Ge20 Ru1 Te2 (P-3m1)
functional: r2SCAN+rVV10
V/N: 23.0 Å³ per atom

Ag3Ru2Sb(SO4)6 (P1)
functional: r2SCAN+U
V/N: 13.2 Å³ per atom

Ba3 Rb1 Si4 (Pmmn)
functional: r2SCAN+rVV10
heat of formation: -0.41 eV atom⁻¹

Lu2BiSc(BO3)4 (P1)
functional: HSE06 hybrid DFT
theoretical bandgap: 5.41 eV

lanthanum lutetium oxide (LaLuO3) (R-3), site: La1
functional: PBEsol ΔSCF, scaled to measurement
estimated lowest 4f→5d absorption energy of Ce³⁺: 1.44 eV

As2 Hf1 Sr1 (R-3m)
functional: r2SCAN+rVV10
V/N: 24.3 Å³ per atom

K1 Li2 Na3 Sb2 (R-3m)
functional: HSE06 hybrid DFT
theoretical minimum direct band gap: 1.76 eV

C4 Sr3 Te1 (C2/m)
functional: r2SCAN meta-GGA
heat of formation: -0.59 eV atom⁻¹

BaZnSi (P-6m2)
functional: r2SCAN meta-GGA
V/N: 26.7 Å³ per atom
lab value: BaZnSi (P63/mmc): volume 26.90 Å³/atom (diffraction)

C5 Zr6 (C2/m)
functional: r2SCAN meta-GGA
G: 147 GPa
E: 352 GPa

As4 S29 (P1)
functional: r2SCAN+rVV10
theoretical bandgap: 2.36 eV

SrLa2Te4 (I-42d)
functional: r2SCAN+rVV10
theoretical bandgap: 1.61 eV